First-principles data

At the PET-MAD-S 1.6 (machine-learned potential) level, TaWPd2 (space group P4mm) (remark: doubtful: the cell is unstable against strain in DFT) shows an elastic stiffness c44 of 90.00 GPa and an isotropic Poisson ratio (VRH) of 0.385.
At the PET-OMat-S (machine-learned potential) level, Zr2RuZn2 (space group I4/mmm) shows an elastic stiffness c44 of 22.94 GPa, an isotropic Poisson ratio (VRH) of 0.365, a polycrystalline longitudinal sound velocity of 4.474 km/s, a transverse sound velocity vt of the polycrystalline aggregate of 2.064 km/s and a Debye temperature derived from elastic moduli of 265.5 K.
At the PET-MAD-S 1.6 (machine-learned potential) level, Al2WO6 (space group P-31m) shows an elastic stiffness c44 of 218.2 GPa, an isotropic Poisson ratio (VRH) of 0.224, a polycrystalline longitudinal sound velocity of 8.580 km/s, a transverse sound velocity vt of the polycrystalline aggregate of 5.117 km/s and a Debye temperature derived from elastic moduli of 801.6 K.
According to PET-OMAD-S (machine-learned potential), YZrBi (space group I4/mmm) has an elastic stiffness c44 of 37.48 GPa, an isotropic Poisson ratio (VRH) of 0.305, a polycrystalline longitudinal sound velocity of 3.763 km/s, a transverse sound velocity vt of the polycrystalline aggregate of 1.994 km/s and a Debye temperature derived from elastic moduli of 225.1 K.
At the DFT (LDA) level, CuGa3As2Se2 (space group P-4m2) shows an elastic stiffness c44 of 47.94 GPa, an isotropic Poisson ratio (VRH) of 0.285, a polycrystalline longitudinal sound velocity of 4.704 km/s, a transverse sound velocity vt of the polycrystalline aggregate of 2.578 km/s and a Debye temperature derived from elastic moduli of 306.7 K.
At the DFT-PBEsol level, Sc3AgAl2 (space group P4/mmm) shows an elastic stiffness c44 of 76.18 GPa, an isotropic Poisson ratio (VRH) of 0.307, a polycrystalline longitudinal sound velocity of 5.556 km/s, a transverse sound velocity vt of the polycrystalline aggregate of 2.930 km/s and a Debye temperature derived from elastic moduli of 365.1 K.
At the SevenNet-0 (machine-learned potential) level, YRhSi (space group P4/nmm) shows an elastic stiffness c44 of 36.07 GPa, an isotropic Poisson ratio (VRH) of 0.327, a polycrystalline longitudinal sound velocity of 4.829 km/s, a transverse sound velocity vt of the polycrystalline aggregate of 2.449 km/s and a Debye temperature derived from elastic moduli of 304.6 K.
According to PET-OMAD-S (machine-learned potential), ScZrSnC (space group P-6m2) has an elastic stiffness c44 of 63.67 GPa, an isotropic Poisson ratio (VRH) of 0.235, a polycrystalline longitudinal sound velocity of 5.547 km/s, a transverse sound velocity vt of the polycrystalline aggregate of 3.266 km/s and a Debye temperature derived from elastic moduli of 413.7 K.
According to PET-OMAD-S (machine-learned potential), Cu4SnTe4 (space group I-42m) has an elastic stiffness c44 of 13.50 GPa, an isotropic Poisson ratio (VRH) of 0.390, a polycrystalline longitudinal sound velocity of 3.199 km/s, a transverse sound velocity vt of the polycrystalline aggregate of 1.358 km/s and a Debye temperature derived from elastic moduli of 158.3 K.
At the PET-OMAD-S (machine-learned potential) level, HfCuGa2 (space group P4/mmm) shows an elastic stiffness c44 of 69.19 GPa, an isotropic Poisson ratio (VRH) of 0.279, a polycrystalline longitudinal sound velocity of 4.405 km/s, a transverse sound velocity vt of the polycrystalline aggregate of 2.441 km/s and a Debye temperature derived from elastic moduli of 325.5 K.
According to PET-OMat-S (machine-learned potential), TaWMo4 (space group P-3m1) has an elastic stiffness c44 of 120.3 GPa, an isotropic Poisson ratio (VRH) of 0.313, a polycrystalline longitudinal sound velocity of 5.528 km/s, a transverse sound velocity vt of the polycrystalline aggregate of 2.882 km/s and a Debye temperature derived from elastic moduli of 379.4 K.
According to DFT-PBEsol, CaYAsS (space group R3m) has an elastic stiffness c44 of 53.21 GPa, an isotropic Poisson ratio (VRH) of 0.221, a polycrystalline longitudinal sound velocity of 5.504 km/s, a transverse sound velocity vt of the polycrystalline aggregate of 3.295 km/s, a Debye temperature derived from elastic moduli of 379.7 K and a directionally averaged hole effective mass (harmonic mean) of 0.359 m_e.
At the MACE-MPA-0 (machine-learned potential) level, NaPtPS4 (space group I4/mcm) shows an elastic stiffness c44 of 8.99 GPa, a highest Gamma-point phonon wavenumber of the calculated cell of 554.0 cm-1, an isotropic Poisson ratio (VRH) of 0.297, a polycrystalline longitudinal sound velocity of 3.288 km/s, a transverse sound velocity vt of the polycrystalline aggregate of 1.766 km/s and a Debye temperature derived from elastic moduli of 202.9 K.
At the PET-OMat-S+D3(BJ) (machine-learned potential) level, BeHg4Se5 (space group I-4) shows an elastic stiffness c44 of 25.70 GPa, an isotropic Poisson ratio (VRH) of 0.350, a polycrystalline longitudinal sound velocity of 3.154 km/s, a transverse sound velocity vt of the polycrystalline aggregate of 1.514 km/s and a Debye temperature derived from elastic moduli of 170.5 K.
At the PET-OMAD-S (machine-learned potential) level, cadmium germanium diarsenide (space group P-4m2) shows an elastic stiffness c44 of 35.12 GPa, an isotropic Poisson ratio (VRH) of 0.323, a polycrystalline longitudinal sound velocity of 4.035 km/s, a transverse sound velocity vt of the polycrystalline aggregate of 2.063 km/s and a Debye temperature derived from elastic moduli of 234.7 K. As measured, CdGeAs2 (I-42d) has a Poisson's ratio of 0.315 and a longitudinal speed of sound of 3.78 km/s. As measured, CdGeAs2 (chalcopyrite, I-42d) has a Debye temperature of 257 K (4.2 K, from elastic constants).
At the PET-OMat-S (machine-learned potential) level, Ba2AgN (space group R3m) shows an elastic stiffness c44 of 14.68 GPa, an isotropic Poisson ratio (VRH) of 0.312, a polycrystalline longitudinal sound velocity of 2.897 km/s, a transverse sound velocity vt of the polycrystalline aggregate of 1.513 km/s and a Debye temperature derived from elastic moduli of 161.7 K.